Mg2N3Ta in C2/c, #15 was studied in DFT (LDA), where its calculated E_gap equals 1.55 eV.
Within HISS, rutile O2Sn (+1.5% (100) biaxial strain, out-of-plane dimension fixed) is found to have a calculated E_gap of 3.98 eV. Experimentally, unstrained O2Sn (P42/mnm) has a band gap of 3.6 eV (300 K, optical).
Within HISS+SOC, GaI4LiNa2 in I4/mmm, #139 is found to have a calculated E_gap of 2.76 eV.
ordered ZnS0.25Se0.75 in Cm, #8 (-1.5% (001) biaxial strain, out-of-plane dimension fixed) was studied in GLLB-SC, where its calculated E_gap equals 2.61 eV.
Au3InPd2 in P-6m2, #187 (at the lattice parameters of Au3Ag2In) was studied in hybrid DFT (HSE06), where its calculated E_gap equals 0.00 eV.
ZnSe in P42/mnm was studied in r²SCAN0, where its calculated E_gap equals 3.54 eV. In experiments on ZnSe (F-43m), the band gap is 2.8 eV (0 K).
H6Mg2Sr in P-31m, #162 (-2.25% (11-20) biaxial strain, out-of-plane dimension fixed) was studied in hybrid DFT (HSE06), where its calculated E_gap equals 3.95 eV.
Within hybrid DFT (HSE06), BiLu3O6Sb2 in C2/m, #12 is found to have a calculated E_gap of 0.00 eV.
Within LMBJ, CdO8S2Sr in P-3m1, #164 is found to have a calculated E_gap of 7.70 eV.
AsCuLa2S5 in Ima2, #46 (at the lattice parameters of La2CuSbS5) was studied in hybrid DFT (HSE06), where its calculated E_gap equals 2.42 eV.
Ba2TaSnO6 in P4/mmm (at 4 GPa) was studied in hybrid DFT (HSE06), where its calculated E_gap equals 0.00 eV.
Ruddlesden–Popper Sr3Ti2O7 in I4/mmm (+0.8% biaxial strain in the (001) plane) was studied in hybrid DFT (HSE06), where its calculated E_gap equals 3.38 eV. Experiment gives unstrained Sr3Ti2O7 (I4/mmm) a band gap of 3.14 eV (powder, UV-visible diffuse reflectance).
Within hybrid DFT (HSE06), BrF6Rb in R-3m, #166 (+3% (10-10) biaxial strain) is found to have a calculated E_gap of 5.35 eV.
Within hybrid DFT (HSE06), Heusler-type Mn3Si (uniaxial strain ∥ [001]: -2.4%) is found to have a calculated E_gap of 0.00 eV. Experiment gives unstrained Mn3Si (Fm-3m) a band gap of 0 eV (metallic, no gap).
α-Ca (ε = +3% along [111], all other strain components zero) was studied in DFT (LDA), where its calculated E_gap equals 0.00 eV. In experiments on unstrained Ca (Fm-3m), the band gap is 0 eV (a metal, no gap).
BiCoSe in Pmn2_1, #31 (at the lattice parameters of CoBiTe) was studied in DFT (r2SCAN), where its calculated E_gap equals 0.00 eV.
Within optPBE-vdW, AgRuTi4 in P4/mmm, #123 is found to have a calculated E_gap of 0.00 eV.
Within LDA (VWN), AlAu6Pd in I4/mmm, #139 is found to have a calculated E_gap of 0.00 eV.
Pb4S3Se2Zn in I4mm, #107 (at the lattice parameters of Pb4CdS3Se2) was studied in hybrid DFT (HSE06), where its calculated E_gap equals 0.95 eV.
NaCuHgSnS4 in I-4 was studied in DFT (r2SCAN), where its calculated E_gap equals 0.44 eV.
Al4NbW3 in Pm, #6 was studied in DFT (r2SCAN), where its calculated E_gap equals 0.00 eV.
TiNbO4 in Cmmm was studied in PBEsol+DMFT, where its calculated E_gap equals 0.00 eV.
Within r²SCAN0, GePb4Se2Te3 in R3m, #160 is found to have a calculated E_gap of 1.53 eV.
Within optB88-vdW, Pd in Fm-3m, #225 (ε = +1.6% along [111], all other strain components zero) is found to have a calculated E_gap of 0.00 eV. When unstrained Pd (Fm-3m) is measured, the band gap is 0 eV (a metal, no gap).
Within hybrid DFT (HSE06), Br2Cl4Cs2Te in I4/mmm, #139 is found to have a calculated E_gap of 3.09 eV.
Within DFT-PBEsol, N2SiZn in R-3m, #166 (uniaxial strain ∥ [0001]: +1.6%) is found to have a calculated E_gap of 2.21 eV.
Within DFT (LDA), Ag4CsKRb2Se4 in C2/m, #12 (remark: doubtful: the gap is so narrow that the bands may be crossed or inverted) is found to have a calculated E_gap of 0.07 eV.
Within PBE0-1/3+SOC, AgCu3Ge2S4Te2 in P1, #1 is found to have a calculated E_gap of 2.35 eV.
Within evGW0@PBEsol, AgHS in Aem2, #39 (+0.75% (100) biaxial strain) is found to have a calculated E_gap of 3.28 eV.
Within hybrid DFT (HSE06), Al5In in Pmmm, #47 is found to have a calculated E_gap of 0.00 eV.
Within hybrid DFT (HSE06), ordered Mg0.4Zn0.6Te in I-4m2, #119 (uniaxial strain ∥ [110]: +1.5%) is found to have a calculated E_gap of 2.42 eV.
Cd2SeSn4Te5 in P3m1, #156 (at the lattice parameters of Sn4Ge2SeTe5) was studied in TASK, where its calculated E_gap equals 0.00 eV.